DFT results

compound; space group; expt.; functional; volume [Å³ per atom]
ordered Sn0.5Ge0.5C; Cm; -; DFT (PBEsol); 13.8
ordered ZnS0.5Se0.5; C2; -; DFT (PBEsol); 20.8
B2 RuAl; Pm-3m; volume 13.39 Å³/atom (diffraction); optB86b-vdW; 13.4
Mg3Hg3SeS5; Cm; -; PET-OMat-S (machine-learned potential); 25.6
rutile-type SiO2; -; volume 7.75 Å³/atom (diffraction); DFT (PBEsol); 7.9
marcasite-type RuSb2; Pnnm; volume 21.05 Å³/atom (diffraction); PET-MAD-S 1.6 (machine-learned potential); 21.5
VCoSi; F-43m; VCoSi (Pnma): volume 12.23 Å³/atom (293 K, diffraction); PET-OMat-S (machine-learned potential); 13.3
Ag; Fm-3m; volume 17.06 Å³/atom (diffraction); PET-OMat-S (machine-learned potential); 17.9
B1 RbBr; -; volume 40.65 Å³/atom (diffraction); DFT (PBE); 43.2
RuCoNiCu; I-4m2; -; SevenNet-0 (machine-learned potential); 11.9
W3S5Te; Cm; -; PET-MAD-S 1.6+D3(BJ) (machine-learned potential); 19.4
WRh3; P63/mmc; volume 14.00 Å³/atom (diffraction); DFT (PBEsol); 13.9
Al2AsP; P-4m2; -; DFT (r2SCAN); 21.6
SnPbGe2; P3m1; -; DFT (PBE); 31.4
In2NAs; P3m1; -; PET-MAD-S 1.6 (machine-learned potential); 21.4
In3AlGa2N6; C2/m; -; DFT (PBE); 11.2
PbSi2Ge3; Pmn21; -; PET-OMAD-S (machine-learned potential); 24.2
Ga5AlP6; Cm; -; DFT (PBEsol); 20.2
IrPtGe2; Pmc21; -; DFT (PBE); 16.3
zinc-blende AlP; F-43m; -; rSCAN; 20.5
ordered In0.5Al0.5As0.5Sb0.5; R3m; -; PET-MAD-S 1.6 (machine-learned potential); 23.1
ordered Ba0.5Sr0.5ZrO3; Fm-3m; -; DFT (r2SCAN); 14.6
HfTaN2; P-6m2; -; DFT (PBEsol); 10.8
GeSiO4; Cmmm; -; rigid-ion Morse (force field); 8.9